- LiRuGe (Cmcm): r²SCAN enthalpy of formation -0.32 eV atom⁻¹
- KRhSe2 (R-3m): PBE mean atomic volume 23.4 A^3/atom
- K2CoTiO4 (I-4): r²SCAN+U theoretical density 3.26 g/cm3, E_compound − E_competing phases 19 meV atom⁻¹
- Pd3P2S8 (palladium thiophosphate) (P-3m1): r²SCAN mean atomic volume 24.3 A^3/atom; vs measured: volume = 22.54 Å³/atom (diffraction)
- Cu3PSeS3 (Pmn21), gap: HSE06, wavelength: 589, thickness: 500: r²SCAN+rVV10 with independent particles and HSE06's gap spread of the absorption onset energy E_onset between polarisations 0.13 eV, α at λ = 589 nm 1.10 per μm, photovoltaic efficiency limit for an absorber thickness of 500 nm 19.1 %, high-frequency dielectric constant ε_∞ in the independent-particle approximation 8.46
- SrMn(PO4)2 (C2/c): r²SCAN+U theoretical electronic band gap with the voids filled by Li atoms 1.96 eV
- K2AgCuO4 (Cmmm): r²SCAN+rVV10 magnetic moment per atom 0.00 μB/atom
- rock-salt KBr (Fm-3m): r²SCAN0 theoretical E_g (direct) 6.65 eV, theoretical density 2.75 g/cm3, E_compound − E_competing phases -315 meV atom⁻¹; vs measured: band gap = 7.3 eV (threshold of recombination-luminescence excitation), density = 2.75 g/cm³ (rocksalt)
- KCoAsO4 (R-3): r²SCAN+U theoretical density 3.73 g/cm3, E_compound − E_competing phases -47 meV atom⁻¹
- Hf4CoP (P6222): r²SCAN magnetic moment per atom 0.00 μB/atom
- CsTlO2 (R-3m): HSE06 theoretical E_g (direct) 2.35 eV
- LiCo2O4 (Imma): r²SCAN+U enthalpy of formation -1.40 eV atom⁻¹
- ε-silver vanadium oxide: r²SCAN Li intercalation capacity 88 mAh/g, average voltage V_ave on Li uptake 2.52 V
- IrCu3H6 (R-3m): r²SCAN r2SCAN high-frequency relative permittivity 7.69
- FeCoNiGe (Pmn21): r²SCAN compression modulus 184 GPa
- AlCl3 (aluminum chloride) (C2/m): r²SCAN+rVV10 magnetic moment per atom 0.00 μB/atom
- cubic sodium tantalate: r²SCAN enthalpy of formation -2.88 eV atom⁻¹; vs measured: NaTaO3 (orthorhombic perovskite, Pnma): formation enthalpy = -1378 kJ/mol (powder, 298 K, oxide melt solution calorimetry with thermochemical cycle)
- Nb3W (Pm-3n): PBE theoretical density 10.73 g/cm3, crystal binding energy relative to isolated atoms 7.27 eV atom⁻¹, Fermi-level density of states 1.32 per eV per atom
- hexagonal MnNiGe: r²SCAN transport spin polarization for the optimal current direction 0.0 %, maximal altermagnetic spin-splitting energy 0.00 eV, average altermagnetic spin splitting 0.000 eV, energy of the lowest non-altermagnetic order relative to the lowest altermagnetic order -104.7 meV per magnetic atom
- ThFeSi (I41md): r²SCAN enthalpy of formation -0.44 eV atom⁻¹
- KCaH3 (Pnma): PBE mean atomic volume 17.8 A^3/atom
- Fe4HfN5 (I-4): r²SCAN theoretical density 6.68 g/cm3, crystal binding energy relative to isolated atoms 5.37 eV atom⁻¹, Fermi-level density of states 0.333 per eV per atom
- LiIrSe2 (P-3m1): HSE06 with spin-orbit coupling difference between the direct and fundamental band gaps (HSE06+SOC) 0.13 eV, decrease in the HSE06 bandgap on including SOC -0.01 eV
- CsC2N3 (cesium dicyanamide) (P1): PBEsol mean atomic volume 16.0 A^3/atom